[r2SCAN and r2SCAN+rVV10] monoclinic MgCdSe₂ (Cm): high-frequency dielectric constant = 5.14, ε_0 − ε_∞ = 2.81, optical refractive index = 2.27, double refraction = 0.029, R (below E_g) = 0.150, electronic polarisability = 15.1 Å³ per formula unit
[r2SCAN+U] Ag2CrF6 (P-1): phonon band center = 237 cm-1, Debye temperature from the mean lattice vibrational frequency = 455 K, width of the widest forbidden frequency range between phonon bands = 54 cm-1, zero-point vibrational energy = 44.1 meV per atom, specific isochoric heat capacity c_v at T = 298 K = 0.511 J/(g K)
[HSE06 with spin–orbit coupling] rhombohedral scandium carbodiimide (R-3c), p-type transport: Seebeck coefficient (1e+18 cm⁻³ doping, 600 K) = 831 uV/K, Seebeck coefficient (1e+19 cm⁻³ doping, 600 K) = 633 uV/K, Seebeck coefficient (1e+20 cm⁻³ doping, 600 K) = 434 uV/K, Seebeck coefficient (1e+21 cm⁻³ doping, 600 K) = 235 uV/K
[r²SCAN] ThCr2Si2-type BaNi₂As₂: frequency of the highest phonon mode = 244 cm-1, phonon band center = 142 cm-1, Debye temperature from the mean lattice vibrational frequency = 272 K, width of the widest forbidden frequency range between phonon bands = 0 cm-1, zero-point vibrational energy = 26.4 meV per atom, specific isochoric heat capacity c_v at T = 298 K = 0.294 J/(g K); vs expt.: BaNi2As2 (C2/m): Debye temperature 250 K (from the low-temperature heat capacity)
[r²SCAN] rhombohedral YSc(BO₃)₂ (R-3): shortest B–O bond length = 1.38 angstrom, shortest Sc–O bond length = 2.12 angstrom, shortest Y–O bond length = 2.29 angstrom
[HSE06 with spin–orbit coupling] As2Te2S (R-3m), electrons: Seebeck coefficient (1e+18 cm⁻³ doping, 900 K) = -414 uV/K, Seebeck coefficient (1e+19 cm⁻³ doping, 900 K) = -350 uV/K, Seebeck coefficient (1e+20 cm⁻³ doping, 900 K) = -208 uV/K, Seebeck coefficient (1e+21 cm⁻³ doping, 900 K) = -123 uV/K
[r²SCAN] orthorhombic ZrNbO₄F (P222₁): n_a = 1.911, refractive index n_b (E ∥ b) = 2.199, n_c = 2.079
[r²SCAN] rhombohedral barium zirconium borate (R-3c): highest polar longitudinal optical phonon frequency = 1400 cm-1
[HSE06 with spin–orbit coupling] CaLu2O4 (Cmcm), electrons: maximum PF/τ at 300 K = 4.2 ×10¹⁰ W/(m K² s), maximum PF/τ at 600 K = 12 ×10¹⁰ W/(m K² s), maximum PF/τ at 900 K = 21 ×10¹⁰ W/(m K² s)
[r²SCAN] cubic calcium difluoride, at 300 K: upper cut-off frequency enclosing 50% of the integrated spectral thermal conductivity κ(ω) for 100 nm grains = 161 cm-1, upper cut-off frequency enclosing 90% of the integrated spectral thermal conductivity κ(ω) for 100 nm grains = 281 cm-1
[r2SCAN+rVV10] chalcopyrite cadmium germanium diarsenide: rms vibrational amplitude of cadmium in the c direction at 298 K = 0.134 angstrom, root-mean-square displacement of cadmium perpendicular to the c axis at 298 K = 0.127 angstrom, rms vibrational amplitude of germanium in the c direction at 298 K = 0.094 angstrom, root-mean-square displacement of germanium perpendicular to the c axis at 298 K = 0.098 angstrom, rms vibrational amplitude of arsenic in the c direction at 298 K = 0.107 angstrom, root-mean-square displacement of arsenic perpendicular to the c axis at 298 K = 0.100 angstrom
[r2SCAN+U+rVV10] RbCrCl3 (P-1), at 300 K: κ-weighted median phonon group velocity for transport along the least conductive direction = 1.4 km/s, median lifetime of heat-carrying phonons along the direction of lowest thermal conductivity = 2.8 ps
[HSE06] rhombohedral PrAlH₆ (R-3m): high-frequency dielectric constant = 5.74, optical refractive index = 2.40, double refraction = 0.033, R (below E_g) = 0.169, electronic polarisability = 11.0 Å³ per formula unit
[r²SCAN] cubic Mg₃NF₃ (Pm-3m) (remark: without LO-TO splitting): top zone-centre optical mode = 598 cm-1
[r²SCAN] orthorhombic Dy₃Ag₄Sn₄ (Immm) (remark: has imaginary modes; without LO-TO splitting): top zone-centre optical mode = 187 cm-1
[r2SCAN with spin–orbit coupling] cubic Hg₃Te₂Br₂ (I2₁3), p-type transport: maximum PF/τ at 300 K = 27 ×10¹⁰ W/(m K² s), maximum PF/τ at 600 K = 41 ×10¹⁰ W/(m K² s), maximum PF/τ at 900 K = 45 ×10¹⁰ W/(m K² s)